Al₇As₄P₃ in #160, same cell size and shape as Ga₇P₃As₄; GAM; calculated smallest direct gap 2.276 eV
InGaSSe2 in Cc, -0.5% biaxial strain in the (010) plane; hybrid DFT (HSE06); calculated smallest direct gap 2.122 eV
In₂S₃Sb₂Se₃ in #160, under biaxial strain of -2% in the (0001) plane; r²SCAN+D3(BJ); calculated smallest direct gap 1.244 eV
Bi₃S₃SbTe₃ in #6, under uniaxial strain of -1.6% in the [010] direction; ωB97X; calculated smallest direct gap 4.802 eV
LaAgCdP2 in P3m1; PBEsol+D3(BJ); calculated smallest direct gap 0.783 eV
Al₂InNP₂ in #119; PBEsol+D3(BJ); calculated smallest direct gap 0.228 eV
gallium aluminum arsenide (GaAl₃As₄) in #215, under biaxial strain of +3% in the (001) plane; optB86b-vdW; calculated smallest direct gap 0.931 eV; vs expt.: unstrained Ga0.25Al0.75As (alloy, F-43m): smallest direct gap 2.42 eV (300 K, Schottky barrier photoresponse)
Ba₂La₄O₇S in #160, under biaxial strain of +3% in the (0001) plane; hybrid DFT (HSE06); calculated smallest direct gap 4.622 eV; energy relative to the unstrained cell 17.73 meV/atom; mean in-plane stress, positive in tension 4.258 GPa
Ga₂S₂Te in #109, under uniaxial strain of -3% in the [100] direction; HSE03; calculated smallest direct gap 2.790 eV
In₂MgS₃Se in #1, under uniaxial strain of +3.6% in the [100] direction; hybrid DFT (HSE06); calculated smallest direct gap 2.725 eV
In5P3As2 in Imm2; hybrid DFT (HSE06); calculated smallest direct gap 0.909 eV; vs expt.: In5P3As2 (alloy, F-43m): band gap 0.93 eV (film, 4 K, photoluminescence)
alpha-FSY; DFT (PBEsol); calculated smallest direct gap 1.107 eV
cesium potassium silver oxide (CsKAg₂O₄) in #5; hybrid DFT (HSE06); calculated smallest direct gap 3.143 eV
BaAu2P4 in Fddd; HISS; calculated smallest direct gap 1.345 eV
O₃SbSc in #160, same cell size and shape as InSbO₃; PBE0; calculated smallest direct gap 5.571 eV
LuNaPo₂ in #166, under uniaxial strain of +1.6% in the [112̄0] direction; DFT (r2SCAN); calculated smallest direct gap 1.993 eV
Be₂Se₃TeZn₂ in #160; hybrid DFT (HSE06); calculated smallest direct gap 1.898 eV; hole mass (harmonic mean over directions) 0.314 m_e
strontium tin telluride (Sr₄SnTe₅) in #139, ε = +1.5% along [001], all other strain components zero; DD-RSH-CAM; calculated smallest direct gap 1.208 eV
beryllium cadmium telluride (Be₄CdTe₅) in #119, under uniaxial strain of +1.6% in the [001] direction; M11-L; calculated smallest direct gap 2.583 eV
sodium bismuth tantalum oxide (NaBi₂TaO₆) in #146, under biaxial strain of -3% in the (101̄0) plane; hybrid DFT (HSE06); calculated smallest direct gap 4.199 eV
magnesium tin nitride (MgSnN₂) in #8, same cell size and shape as MgGeN₂; r²SCAN0; calculated smallest direct gap 3.301 eV; vs expt.: unstrained MgSnN2 (alloy, Fm-3m): band gap 2.3 eV
yttrium gold telluride (YAuTe₂) in #166; evGW0@r²SCAN; calculated smallest direct gap 2.683 eV
cadmium zinc selenide (Cd₃Zn₄Se₇) in #146; DD-PBE0; calculated smallest direct gap 1.877 eV
zinc-blende BP in #216, ε = +2% along [110], all other strain components zero; WC; calculated smallest direct gap 3.176 eV; vs expt.: BP (F-43m): smallest direct gap 4.25 eV (film, photo- and electroreflectance)